SiGe (R-3m) by PBEsol => cell parameter a 3.921 Å, unit cell dimension c 19.21 Å, crystallographic density Dx 3.922 g/cm3, ⟨dNN⟩ 2.392 Å
TlMo3Te3 (P6_3/m, hexagonal), uniaxial strain ε = -2.4% along [0001] by PBEsol => cell parameter a 9.508 Å, unit cell dimension c 4.452 Å, crystallographic density Dx 8.337 g/cm3, ⟨dNN⟩ 2.849 Å, shortest bond length from Te to its first coordination sphere 2.826 Å, maximum first-shell bond length around tellurium 2.834 Å; vs measured: unstrained TlMo3Te3 (P63/m): a = 9.44, c = 4.59 Å
Au7Pt4Gd3 (Pnnm, orthorhombic) by PBE+U => cell parameter a 9.190 Å, cell parameter along the b axis 13.96 Å, unit cell dimension c 4.529 Å
Ag3KSe2 (C2/m, monoclinic) by r2SCAN => cell parameter a 16.54 Å, cell parameter along the b axis 4.368 Å, unit cell dimension c 8.868 Å, crystallographic density Dx 5.960 g/cm3, ⟨dNN⟩ 2.751 Å, interaxial angle β in the conventional cell 115.1 °; vs measured: a = 16.61, b = 4.384, c = 8.759 Å (crystal structure determination, on the paper's own axes)
Zr4C3N (R-3m, rhombohedral), under biaxial strain of +1.6% in the (10-10) plane by PBE => cell parameter a 3.310 Å, unit cell dimension c 32.94 Å, crystallographic density Dx 6.538 g/cm3, ⟨dNN⟩ 2.321 Å, shortest bond length from Zr to its first coordination sphere 2.299 Å, maximum first-shell bond length around zirconium 2.415 Å
SnHfSrBaO6 (Pmmm, orthorhombic) by r2SCAN => cell parameter a 4.134 Å, cell parameter along the b axis 5.811 Å, unit cell dimension c 5.825 Å, crystallographic density Dx 7.335 g/cm3, ⟨dNN⟩ 2.224 Å, shortest bond length from O to its first coordination sphere 2.049 Å
2H-NbS2, under 2 GPa pressure by PBE+D3(BJ) => cell parameter a 3.282 Å, unit cell dimension c 11.61 Å, crystallographic density Dx 4.814 g/cm3, ⟨dNN⟩ 2.456 Å, shortest bond length from S to its first coordination sphere 2.456 Å, maximum first-shell bond length around sulfur 2.456 Å; vs measured: NbS2 (P63/mmc) at ambient pressure: a = 3.33, c = 11.95 Å (X-ray diffraction); NbS2 (hexagonal, P63/mmc) at ambient pressure: density = 4.41 g/cm³
Sb2Se3 (Pnma, orthorhombic), under biaxial strain of -1.5% in the (100) plane by PBE+D3(BJ) => cell parameter a 11.86 Å, cell parameter along the b axis 3.929 Å, unit cell dimension c 11.14 Å, crystallographic density Dx 6.145 g/cm3, ⟨dNN⟩ 2.695 Å, shortest bond length from Se to its first coordination sphere 2.651 Å; vs measured: Sb2Se3 (orthorhombic, Pnma): a = 11.775, b = 3.975, c = 11.626 Å (300 K, Pnma setting, powder XRD, on the paper's own axes); unstrained Sb2Se3 (orthorhombic, Pnma): density = 5.81 g/cm³
GeSe, free-standing 2D crystal, uniaxially strained by +0.75% along a shortest lattice vector by PBEsol => cell parameter a 3.971 Å, cell parameter along the b axis 4.044 Å, ⟨dNN⟩ 2.502 Å, thickness excluding van der Waals radii 2.650 Å, shortest bond length from Se to its first coordination sphere 2.502 Å, maximum first-shell bond length around selenium 2.678 Å
TiWMo2Se6Te2 (Cm) by PBE+D3(BJ) => cell parameter a 26.53 Å, cell parameter along the b axis 3.336 Å, unit cell dimension c 5.851 Å, crystallographic density Dx 7.575 g/cm3, ⟨dNN⟩ 2.560 Å, interaxial angle β in the conventional cell 102.6 °
Ga2Sc5N7 (R-3m, rhombohedral) by PBE => cell parameter a 3.166 Å, unit cell dimension c 53.35 Å, crystallographic density Dx 4.973 g/cm3, ⟨dNN⟩ 2.217 Å
IrMn3 (P6_3/mmc, hexagonal), uniaxial strain ε = -1.5% along [1-100] by PBE => cell parameter a 5.116 Å, unit cell dimension c 4.052 Å, crystallographic density Dx 12.78 g/cm3, ⟨dNN⟩ 2.449 Å, shortest bond length from Mn to its first coordination sphere 2.413 Å, maximum first-shell bond length around manganese 2.766 Å; vs measured: unstrained IrMn3 (L12 (AuCu3 type), Pm-3m): density = 11070 kg/m³
GaPSe4 (I-4, tetragonal) by PBE => cell parameter a 5.972 Å, unit cell dimension c 9.388 Å, crystallographic density Dx 4.133 g/cm3, ⟨dNN⟩ 2.277 Å, shortest bond length from Se to its first coordination sphere 2.240 Å, maximum first-shell bond length around selenium 2.463 Å
MgSn5O6 (Cm), at 20 GPa by r2SCAN+D3(BJ) => cell parameter a 9.568 Å, cell parameter along the b axis 5.125 Å, unit cell dimension c 6.554 Å, crystallographic density Dx 7.431 g/cm3, ⟨dNN⟩ 2.054 Å, shortest bond length from O to its first coordination sphere 1.958 Å
ThGeSe (I4/mmm) by r2SCAN => cell parameter a 4.062 Å, unit cell dimension c 17.63 Å, crystallographic density Dx 8.758 g/cm3, ⟨dNN⟩ 2.982 Å, shortest bond length from Th to its first coordination sphere 3.036 Å, maximum first-shell bond length around thorium 3.160 Å; vs measured: ThGeSe (P4/nmm): density = 8.91 g/cm³ (from X-ray cell)
Co2RhNiP2 (P-62m), at 5 GPa by PBE => cell parameter a 6.006 Å, unit cell dimension c 6.561 Å, crystallographic density Dx 8.297 g/cm3, ⟨dNN⟩ 2.263 Å, shortest bond length from Co to its first coordination sphere 2.338 Å, maximum first-shell bond length around cobalt 2.909 Å
Ti2Si3C5 (P3m1), at 5 GPa by PBEsol => cell parameter a 3.143 Å, unit cell dimension c 12.91 Å, crystallographic density Dx 3.610 g/cm3, ⟨dNN⟩ 1.904 Å, shortest bond length from Si to its first coordination sphere 1.848 Å, maximum first-shell bond length around silicon 1.911 Å
ZnFe2Rb3F9 (P6_3/mmc, hexagonal) by PBE+U => cell parameter a 6.092 Å, unit cell dimension c 14.62 Å
Ge2InSbTe5 (P3m1), +1.5% uniaxial strain along [1-100] by rVV10 => cell parameter a 4.359 Å, unit cell dimension c 17.47 Å, crystallographic density Dx 5.945 g/cm3, ⟨dNN⟩ 2.965 Å, shortest bond length from Sb to its first coordination sphere 3.049 Å, maximum first-shell bond length around antimony 3.227 Å; vs measured: unstrained Ge2InSbTe5 (trigonal, P-3m1): density = 6.4356 g/cm³ (X-ray density from lattice parameters)
Mg3Sb2 (P-3m1) by r2SCAN => cell parameter a 4.567 Å, unit cell dimension c 7.244 Å, crystallographic density Dx 4.016 g/cm3, ⟨dNN⟩ 2.879 Å, shortest bond length from Sb to its first coordination sphere 2.821 Å, maximum first-shell bond length around antimony 3.113 Å; vs measured: a = 4.54, c = 7.23 Å (trigonal), density = 4 g/cm³ (hexagonal)
CoRuSi4 (R-3m, rhombohedral), under 5 GPa pressure by PBEsol => cell parameter a 3.705 Å, unit cell dimension c 20.09 Å, crystallographic density Dx 5.679 g/cm3, ⟨dNN⟩ 2.283 Å, shortest bond length from Co to its first coordination sphere 2.233 Å, maximum first-shell bond length around cobalt 2.295 Å
WSiC2 (P3m1, trigonal) by PBEsol => cell parameter a 3.091 Å, unit cell dimension c 22.16 Å, crystallographic density Dx 8.546 g/cm3, ⟨dNN⟩ 1.931 Å
AlCo (P2_13, cubic), under biaxial strain of +4.5% in the (111) plane by PBEsol => cell parameter a 4.631 Å, crystallographic density Dx 5.768 g/cm3, ⟨dNN⟩ 2.404 Å, shortest bond length from Al to its first coordination sphere 2.347 Å, maximum first-shell bond length around aluminum 2.963 Å, ε⊥ (normal to the (111) plane) -3.484 %; vs measured: unstrained AlCo (B2, Pm-3m): density = 6.14 g/cm³ (from lattice parameters)
Fe3Co2Mn (P4/mmm), -1% biaxial strain in the (001) plane by PBE => cell parameter a 2.803 Å, unit cell dimension c 8.635 Å, crystallographic density Dx 8.332 g/cm3, ⟨dNN⟩ 2.445 Å, shortest bond length from Mn to its first coordination sphere 2.443 Å, maximum first-shell bond length around manganese 2.443 Å